Calculated properties

## NaSeAsS [Cc]
HSE12 results
calculated largest gap near EF: 2.026 eV
calculated energy separation between the highest filled and lowest empty states: 2.026 eV

## tetragonal Y2In3Al3N8 [No. 81]
AM05 results
calculated largest gap near EF: 1.086 eV
calculated energy separation between the highest filled and lowest empty states: 1.086 eV

## monoclinic InGaSe3 [No. 12], neutral Se vacancy (VSe) (2-fold site), calculated in a cell of 30 atoms
RS-DDH results
calculated largest gap near EF: 1.174 eV
calculated energy separation between the highest filled and lowest empty states: 1.174 eV

## cubic RaHfO3 [No. 221]
DFT (r2SCAN) results
calculated largest gap near EF: 4.194 eV
calculated energy separation between the highest filled and lowest empty states: 4.194 eV

## rhombohedral Zn2InAl3O8 [No. 166], substitutional Ge on the In site (GeIn), sublattice concentration 1/4
DFT (r2SCAN) results
calculated largest gap near EF: 3.366 eV
calculated energy separation between the highest filled and lowest empty states: 0.000 eV

## tetragonal Ga3BP4 [No. 115]
hybrid DFT (HSE06) results
calculated largest gap near EF: 1.414 eV
calculated energy separation between the highest filled and lowest empty states: 1.414 eV

## orthorhombic Cd4SSe2Te [No. 28]
hybrid DFT (HSE06) results
calculated largest gap near EF: 1.267 eV
calculated energy separation between the highest filled and lowest empty states: 1.267 eV

## BeZnS2 [I-42d], neutral Zn vacancy, 32-atom cell
DFT (PBEsol) results
remark: doubtful: the moment doesn't fit the electron count, so bands are partly filled on this k-mesh
calculated largest gap near EF: 2.800 eV
calculated energy separation between the highest filled and lowest empty states: 0.000 eV

## monoclinic Na4MgGe2Se6 [No. 5], substitutional K on the Na site (KNa) (site 4 of 4), sublattice concentration 1/8
GW (G0W0@HSE06) results
calculated largest gap near EF: 3.629 eV
calculated energy separation between the highest filled and lowest empty states: 3.629 eV
measured: undoped Na4MgGe2Se6 (C2): band gap = 2.53 eV (UV-vis-NIR diffuse reflectance)

## rhombohedral BaB2GeO6 [No. 148], substitutional S on the O site (SO), sublattice concentration 1/24
hybrid DFT (HSE06) results
calculated largest gap near EF: 4.992 eV
calculated energy separation between the highest filled and lowest empty states: 4.992 eV

## rhombohedral CrGaB2O6 [No. 148], substitutional N on the O site (NO), sublattice concentration 1/24
EV93 results
remark: doubtful
calculated largest gap near EF: 1.349 eV

## tetragonal YGe2TaO8 [No. 119], neutral Ge vacancy (VGe) (site 2 of 2), calculated in a cell of 36 atoms
HSE06@PBE results
calculated largest gap near EF: 2.570 eV
calculated energy separation between the highest filled and lowest empty states: 1.999 eV
net magnetic moment of the simulation cell (spin only): 4 μ_B
largest single-site spin moment (m_max): 0.448 μ_B